1. 3R-copper indium oxide, under uniaxial strain of +0.75% in the [112̄0] direction: GGA-PBEsol (remark: without LO-TO splitting) maximum zone-center phonon frequency (no LO-TO splitting) 655 cm⁻¹; vs expt.: unstrained CuInO2 (3-layer polytype, R-3m): highest zone-centre phonon = 678 cm⁻¹ (powder, Raman)
2. Al4 Ga1 In1 N3 P3 (Cm), under uniaxial strain of -1.5% in the [100] direction: SevenNet-l3i5 (machine-learned potential) (remark: without LO-TO splitting) maximum zone-center phonon frequency (no LO-TO splitting) 613 cm⁻¹
3. Au1 Cd1 Ni2 (P4/mmm): HSE12s (remark: without LO-TO splitting) maximum zone-center phonon frequency (no LO-TO splitting) 216 cm⁻¹
4. S (P3221), +3.6% shear strain between [1-100] and [11-20]: PET-OMat-S+D3(BJ) (machine-learned potential) (remark: without LO-TO splitting) maximum zone-center phonon frequency (no LO-TO splitting) 493 cm⁻¹; vs expt.: unstrained S (orthorhombic (rhombic), Fddd): highest zone-centre phonon = 477 cm⁻¹ (100 K, Raman-active Ag internal mode, Raman scattering)
5. Br3 Cs1 In1 (Imm2), -3% (001) biaxial strain: r²SCAN (remark: without LO-TO splitting) maximum zone-center phonon frequency (no LO-TO splitting) 234 cm⁻¹
6. Mo1 Se3 Te1 Zr1 (P3m1): r²SCAN+rVV10 (remark: without LO-TO splitting) maximum zone-center phonon frequency (no LO-TO splitting) 298 cm⁻¹
7. K2TlTaSe4 (I-42m), -1.2% biaxial strain in the (001) plane: GGA-PBEsol (remark: without LO-TO splitting) maximum zone-center phonon frequency (no LO-TO splitting) 270 cm⁻¹
8. MnCo4Tl2In (Pmmm): r²SCAN (remark: doubtful; without LO-TO splitting) maximum zone-center phonon frequency (no LO-TO splitting) 225 cm⁻¹
9. ZnS (P63mc), +3% biaxial strain in the (0001) plane: r²SCAN (remark: without LO-TO splitting) maximum zone-center phonon frequency (no LO-TO splitting) 333 cm⁻¹; vs expt.: unstrained ZnS (F-43m): highest zone-centre phonon = 278 cm⁻¹ (at 16 K, by Raman scattering)
10. Cu1 Ir2 Zn1 (P4mm), under uniaxial strain of +1.5% in the [100] direction: MACE-MPA-0 (machine-learned potential) (remark: without LO-TO splitting) maximum zone-center phonon frequency (no LO-TO splitting) 197 cm⁻¹
11. Br1 Cd3 I2 P1 (Pm), under uniaxial strain of -0.75% in the [010] direction: GGA-PBEsol (remark: without LO-TO splitting) maximum zone-center phonon frequency (no LO-TO splitting) 349 cm⁻¹
12. η-Ti₃N₂, at 5 gigapascals: r²SCAN (remark: without LO-TO splitting) maximum zone-center phonon frequency (no LO-TO splitting) 563 cm⁻¹
13. Al3 Ni1 W2 (R3̄m), under uniaxial strain of -1.5% in the [0001] direction: EAM (force field) (remark: doubtful: it relaxed to a cell whose proportions differ from the given one's by over 8%; without LO-TO splitting) maximum zone-center phonon frequency (no LO-TO splitting) 465 cm⁻¹
14. Br1 F2 Rb1 (R3̄m), -1.5% (0001) biaxial strain: HISS (remark: without LO-TO splitting) maximum zone-center phonon frequency (no LO-TO splitting) 494 cm⁻¹
15. C1 Ge1 Si1 (P3m1), at 6 gigapascals: PET-OMat-S (machine-learned potential) (remark: without LO-TO splitting) maximum zone-center phonon frequency (no LO-TO splitting) 748 cm⁻¹
16. Al2 In2 N1 P3 (Pmm2), under uniaxial strain of +3% in the [010] direction: rVV10 (remark: without LO-TO splitting) maximum zone-center phonon frequency (no LO-TO splitting) 599 cm⁻¹